Calculated properties

Ni2PtCo (I-4m2, #119) by MACE-MPA-0 (machine-learned potential) -> B_0 224 GPa
(100)-oriented Pt8Ti surface (I4/mmm, #139), 16.6 Å thick by PET-OMAD-S (machine-learned potential) -> E_surf 2.35 J/m²
Zr3Ti5N8 (F222), B substituting for N (site 2 of 5), 1 in 16 by r2SCAN -> cell parameter a 6.236 angstrom, b 6.236 angstrom, length of lattice vector c 17.58 angstrom, mean distance between the dopant and its 6 nearest neighbours 2.186 angstrom, relative change in mean atomic volume 1.070 %
Ti3TaMn2 (P4/mmm), (101) surface, 11.3 Å film by r2SCAN -> density of electronic states g(E) within roughly 0.2 eV on either side of the Fermi level 0.790 states/eV per atom, spin polarization P close to the Fermi level -6.86 %, largest local spin magnetic moment μ_spin 4.173 μ_B
Al3Ni4Hf (R-3m, #166), Ge substituting for Al (Ge_Al) (8-fold site), 1 out of 12 by r2SCAN -> cell parameter a 4.141 angstrom, length of lattice vector c 20.80 angstrom, mean distance between the dopant and its 8 nearest neighbours 2.473 angstrom, relative change in mean atomic volume 0.291 %
(001)-oriented Rh2B surface (Pnnm, #58), 6.3 Å thick by r2SCAN -> density of electronic states g(E) within roughly 0.2 eV on either side of the Fermi level 0.939 states/eV per atom
Pt5Rh6Ta (Cmmm, #65), neutral Rh vacancy (V_Rh) (next to 7 Pt, 4 Rh and 1 Ta), 36-atom simulation cell, with respect to the elemental phases by HSE06 (remark: doubtful: it includes the strain energy of another functional's geometry) -> formation energy 1.98 eV
MoWS3Se, In substituting for W (In_W) in a sheet, 1 out of 6 by WC -> total spin magnetic moment of the cell 0.972 μ_B, largest local spin magnetic moment μ_spin 0.129 μ_B
V7Ba8O22 (R-3m, #166), Ti substituting for vanadium (Ti_V) (site 4 of 4), 1 out of 7 by r2SCAN+D3(BJ)-ATM -> spin polarization P close to the Fermi level 96.83 %, total spin magnetic moment of the cell 6 μ_B, largest local spin magnetic moment μ_spin 1.781 μ_B
GaAlSi2O6 (P31m, #157) by MACE-MPA-0 (machine-learned potential) -> arithmetic mean of the Voigt and Reuss shear moduli 72.78 GPa, Young's modulus E in the Hill approximation 187.0 GPa, highest phonon frequency at q = 0 for the cell used in the calculation 769.4 cm^-1, mixing energy relative to GaSiO3 and AlSiO3 in the P-31m structure -23.84 meV atom⁻¹, VRH Poisson's ratio 0.285, longitudinal sound velocity v_l (polycrystalline) 8.247 km s⁻¹
(110)-oriented Sn4Sr surface (Cmcm, #63), 4.6 Å thick by r2SCAN -> computed bandgap 0.00 eV [expt.: bulk Sn4Sr (Cmcm): band gap 0 eV (a metal, no gap)]
(10-11)-oriented Ga2InLa4 surface (R-3m, #166), 8.9 Å thick by HSE06 -> density of electronic states g(E) within roughly 0.2 eV on either side of the Fermi level 0.592 states/eV per atom
TaMn, (110) film, about 13 Å thick, with Co for the outermost Mn by r2SCAN -> work function 4.43 eV
Cu2ZnSiSSe3 (Cm), (010) surface, 15.4 Å film by LDA (remark: doubtful: it includes the strain energy of another functional's geometry) -> E_surf 0.70 J/m²
In4CuNi, (101)-cut slab, t_film ≈ 7 Å, surface ∥ parent {111}_cubic, outermost In → Au by optPBE-vdW -> density of electronic states g(E) within roughly 0.2 eV on either side of the Fermi level 0.434 states/eV per atom
Hf2InB2 (Cmmm), (110) surface, 12.1 Å film by PBEsol -> work function 3.69 eV